Q: What does r²SCAN give for lanthanum zirconate pyrochlore?
A: The formation enthalpy is -3.80 eV per atom.
Measurements on it find a formation enthalpy of -4102 kJ/mol, or -3.865 eV/atom (powder, 298 K, high-temperature oxide melt drop solution calorimetry).

Task: estimate the r²SCAN result for NbNpO4 [C2/c, No. 15].
Answer: formation enthalpy -3.27 eV per atom

Q: What does r²SCAN give for zinc-blende indium nitride?
A: The formation enthalpy is -0.09 eV per atom.
In the lab, InN (P63mc) shows a formation enthalpy of -4.1 kcal/mol (298.15 K).

Q: What does r²SCAN give for PbY3C [Pm-3m, No. 221]?
A: The formation enthalpy is -0.72 eV per atom.

Q: What does HSE give for spinel magnesium chromite?
A: The formation enthalpy is -2.55 eV per atom.
Experimentally, it has a formation enthalpy of -426.3 kcal/mol (298 K).

Task: estimate the r2SCAN+rVV10 result for In2CdGeN4 [I-42m, No. 121].
Answer: formation enthalpy -0.15 eV per atom

Q: What does r2SCAN+rVV10 give for rock-salt barium selenide?
A: The formation enthalpy is -2.40 eV per atom.
In experiments on BaSe (Fm-3m), the formation enthalpy is -364 kJ/mol, or -1.89 eV/atom (cubic).

Task: estimate the r²SCAN result for K5Te3 [I4/m, No. 87].
Answer: formation enthalpy -1.18 eV per atom

Q: What does r²SCAN give for BeCdSi2N4 [I-4, No. 82]?
A: The formation enthalpy is -0.90 eV per atom.

Q: What does r²SCAN give for delta-TaN [Fm-3m]?
A: The formation enthalpy is -0.96 eV per atom.
Experimentally, TaN (phase not stated) has a formation enthalpy of -58.2 kcal/mol (298 K).

Q: What does r²SCAN give for Co2Sm3Ge4 [C2/m, No. 12]?
A: The formation enthalpy is -0.72 eV per atom.

Task: estimate the r²SCAN result for RuSi2 [Cmce, No. 64].
Answer: formation enthalpy -0.57 eV per atom
Measurements on RuSi2 (phase not stated) find a formation enthalpy of -16 kcal/mol (298 K).

Task: estimate the r²SCAN result for FeMo5Ta6 [Immm, No. 71].
Answer: formation enthalpy -0.16 eV per atom

Task: estimate the r2SCAN+U+rVV10 result for cobalt pyrophosphate [C2/m, No. 12].
Answer: formation enthalpy -2.10 eV per atom

Task: estimate the r2SCAN+U result for MnSb2O6 [P-31m].
Answer: formation enthalpy -1.76 eV per atom

Task: estimate the r²SCAN result for γ-silver iodide.
Answer: formation enthalpy -0.31 eV per atom
When it is measured, the formation enthalpy is -14.91 kcal/mol (zinc blende (γ)).

Q: What does r²SCAN give for Fe3MnTi2 [P6_3/mmc, No. 194]?
A: The formation enthalpy is -0.18 eV per atom.

Task: estimate the r²SCAN result for ZnIrTi [P-3m1, No. 164].
Answer: formation enthalpy -0.71 eV per atom

Task: estimate the HSE result for Ni2Mo3O8 [P63mc].
Answer: formation enthalpy -1.80 eV per atom

Task: estimate the r2SCAN+rVV10 result for vacancy-ordered double perovskite potassium hexachlorostannate [Fm-3m, No. 225].
Answer: formation enthalpy -1.79 eV per atom
When K2SnCl6 (Fm-3m) is measured, the formation enthalpy is -1518 kJ/mol (single crystal, 298 K).

Q: What does r2SCAN+rVV10 give for In2BiAs [I-42d]?
A: The formation enthalpy is -0.18 eV per atom.

Q: What does r²SCAN give for dichromium carbide [Pbcn, No. 60] (NSP calculation)?
A: The formation enthalpy is 0.07 eV per atom.

Task: estimate the r²SCAN result for MnNb8 [C2/m, No. 12].
Answer: formation enthalpy 0.03 eV per atom

Q: What does GGA-PBEsol give for Ti4As3 [I-43d, No. 220]?
A: The formation enthalpy is -0.97 eV per atom.

Q: What does r²SCAN give for V5Ge4 [Pnma, No. 62]?
A: The formation enthalpy is -0.31 eV per atom.

Q: What does r2SCAN+rVV10 give for Y2TeS2 [Immm, No. 71]?
A: The formation enthalpy is -2.17 eV per atom.

Task: estimate the r²SCAN result for MgCa2O3 [P-3m1, No. 164].
Answer: formation enthalpy -3.06 eV per atom

Task: estimate the r²SCAN result for strontium magnesium tungstate [Fm-3m, No. 225].
Answer: formation enthalpy -3.01 eV per atom

Task: estimate the r2SCAN+rVV10 result for ordered MgTe0.75Se0.25 [P-4m2, No. 115].
Answer: formation enthalpy -1.12 eV per atom

Task: estimate the r2SCAN+U result for titanium(III) oxide [C2/c, No. 15].
Answer: formation enthalpy -3.13 eV per atom
Experimentally, Ti2O3 (β, R-3c) has a formation enthalpy of -1520.9 kJ/mol (298 K).

Task: estimate the r2SCANh result for ordered Cd0.5Zn0.5Te [I-42d, No. 122].
Answer: formation enthalpy -0.61 eV per atom

Task: estimate the HSE result for FeTl3O6 [R-3, No. 148].
Answer: formation enthalpy -0.84 eV per atom